Calculations on Fr2Ag2TiTe4 (space group C222) with DFT-HSE06 yield a calculated band gap of 1.70 eV.
With HSEsol, we obtain for CaZnSn (space group P4/nmm) a calculated band gap of 0.00 eV.
Experiment gives unstrained MgSiP2 (I-42d) a band gap of 2.2 eV. Calculations on chalcopyrite MgSiP2 (-1.5% uniaxial strain along [001]) with optB86b-vdW yield a calculated band gap of 1.25 eV.
With DFT-HSE06, we obtain for SbRuO3 (space group R3c) (on the lattice of SbCrO3) a calculated band gap of 0.00 eV.
Calculations on NbVN2 (space group Pmm2) (1 + 1 superlattice) with DFT-HSE06 yield a calculated band gap of 0.00 eV.
Calculations on GeSi9 (space group Imm2) (on the lattice of SnSi9) with DFT-HSE06 yield a calculated band gap of 1.17 eV.
With DD-PBE0, we obtain for AgBO2 (space group C2/m) a calculated band gap of 4.37 eV.
With DFT-r2SCAN, we obtain for KGaSi (space group P63/mmc) a calculated band gap of 0.39 eV.
With DFT-HSE06, we obtain for CaAg2SiSTe3 (space group Cm) a calculated band gap of 1.97 eV.
With vdW-DF2, we obtain for W2S3Te (space group P3m1) (-1% uniaxial strain along [11-20]) (remark: doubtful: the gap is so narrow that the bands may be crossed or inverted) a calculated band gap of 0.13 eV.
In experiments on TeO3 (R-3c), the band gap is 3.1 eV (reanalysis of a published diffuse reflectance spectrum). Calculations on β-TeO3 with DFT-HSE06 yield a calculated band gap of 2.92 eV.
With optB88-vdW, we obtain for MgCdSe2 (space group R3m) a calculated band gap of 1.24 eV.